PtSe2 (R-3m) by rev-vdW-DF2 → cell volume per atom 23.1 Å³/atom; vs experimental value: PtSe2 (P-3m1): volume = 20.18 Å³/atom (diffraction)
SrAlB2O6 (R-3) by r2SCAN → cell volume per atom 10.8 Å³/atom
3R-WSe2 by r2SCAN+rVV10 → cell volume per atom 20.8 Å³/atom; vs experimental value: WSe2 (P63/mmc): volume = 20.15 Å³/atom (diffraction)
Y2S3 (P-3m1) by HSE06 → cell volume per atom 23.3 Å³/atom; vs experimental value: Y2S3 (P21/m): volume = 23.57 Å³/atom (293 K, diffraction)
MgCdSn2SbAs3 (Cm) by PET-OMat-S (machine-learned potential) → cell volume per atom 30.7 Å³/atom
Nb6C3N2 (C2/m) by HSE06 → cell volume per atom 11.7 Å³/atom
VBiO5 (C2/c) by TM → cell volume per atom 15.5 Å³/atom
SrSnSe2 (Cm) by r2SCAN-L → cell volume per atom 29.9 Å³/atom
BeZn2S3 (Imm2), pressure: 6 GPa by PET-OMAD-S (machine-learned potential) → cell volume per atom 16.3 Å³/atom
AuAlS2 (C2/c), +0.75% isotropic strain within the (001) plane by PBEsol+D3 → cell volume per atom 18.4 Å³/atom
RhPtZnGa (Pmmm) by PET-MAD-S 1.6 (machine-learned potential) → cell volume per atom 13.9 Å³/atom
HgAsP (P3m1) by PBEsol → cell volume per atom 23.8 Å³/atom
ScCo2Sn (Fm-3m) by r2SCAN+rVV10 → cell volume per atom 14.6 Å³/atom; vs experimental value: volume = 14.81 Å³/atom (diffraction)
ZrCo2BSi (I4mm) by LDA → cell volume per atom 11.3 Å³/atom
NaCl2 (C2/m) by PET-OMAD-S (machine-learned potential) → cell volume per atom 24.7 Å³/atom
Nb5In (P4/mmm), +2.4% biaxial strain in the (001) plane by AM05 → cell volume per atom 18.5 Å³/atom
Ti4WIr3 (I4/mmm) by PET-OMat-S (machine-learned potential) → cell volume per atom 15.2 Å³/atom
C15 YNi2 by r2SCAN → cell volume per atom 15.1 Å³/atom; vs experimental value: volume = 15.04 Å³/atom (diffraction)
InGa2Al2P5 (I-4m2) by PET-MAD-S 1.6 (machine-learned potential) → cell volume per atom 21.4 Å³/atom
Cd2MgZn3S6 (P1) by r2SCAN+D3(BJ) → cell volume per atom 21.5 Å³/atom
Cs3OI (Pm-3m) by MACE-MPA-0 (machine-learned potential) → cell volume per atom 42.3 Å³/atom
MgMoPt6 (P4/mmm) by EAM (force field) → cell volume per atom 15.5 Å³/atom
PbPO2Br (I4mm) by SCAN → cell volume per atom 17.3 Å³/atom
Li3WO3F3 (R3) by HSE06 → cell volume per atom 10.4 Å³/atom